Calculated properties

Crystal  Symmetry  Case  experiment  Theory  Remark  Mean atomic volume [A^3/atom]
PbGe  P6_3mc  -  -  DFT (PBEsol)  -  32
Na4MoWO8  F-43m  -  -  DFT (r2SCAN)  -  13
TiCrC2  P4/mmm  -  -  DFT (PBE)  not the ground state  9
Ba2ZrTiO6  P4/mmm  -3% biaxial strain in the (110) plane  -  SevenNet-0+D3(BJ) (machine-learned potential)  -  13
AlCu  P-6m2  +1.6% biaxial strain in the (0001) plane  unstrained AlCu (C2/m): volume 14.03 Å³/atom (diffraction)  DFT-LDA  -  13
Mg2HgSeTe2  I-4m2  -  -  MACE-MPA-0 (machine-learned potential)  -  33
halite (sodium chloride)  -  -  volume 21.99 Å³/atom (293 K, diffraction)  PBE+SOC  -  23
Heusler Ni2MnGe  -  -  -  PW91  -  12
LiAgGa2O4  P3m1  +2.4% uniaxial strain along [0001]  -  PET-OMAD-S+D3(BJ) (machine-learned potential)  -  12
Sn2PtS6  P-3m1  -  -  PBE+D3(BJ)  -  21
HfZr2C3  P-3m1  -  -  MACE-MPA-0 (machine-learned potential)  -  13
CdMnTi2O6  R-3  R-3 order with 0% unlike pairs  -  RPBE  not the ground state  12
AuGaSeTe  P4/mmm  -  -  MACE-MPA-0 (machine-learned potential)  -  24
CoPdF4  Cmmm  -  -  SevenNet-l3i5 (machine-learned potential)  -  13
ScB3N4  P-43m  -  -  MACE-MPA-0 (machine-learned potential)  -  8
Ge7Sn  P3m1  -  -  PET-OMat-S (machine-learned potential)  -  26
LaCN2Cl  P2_1/m  +4.5% biaxial strain in the (001) plane  unstrained LaCN2Cl (P21/m): volume 15.92 Å³/atom (diffraction)  PET-OMAD-S (machine-learned potential)  -  17
LiBiSe2  R-3m  -  -  DFT (PBE)  -  25
HfSnSe4  C2/m  -  -  PBE+D3(BJ)  -  25
BeZn2S2Se  P3m1  -  -  DFT (PBEsol)  -  19
Ba2SrSeO6  Fm-3m  -  -  DFT (PBEsol)  -  15
Mn2Co4GeSb  R-3m  -1% biaxial strain in the (0001) plane  -  PET-OMat-S (machine-learned potential)  -  13
LiInSn2O6  R3  -  -  SevenNet-0 (machine-learned potential)  -  12
Ta2Nb2MoRuN6  P-6  -  -  DFT (PBEsol)  -  11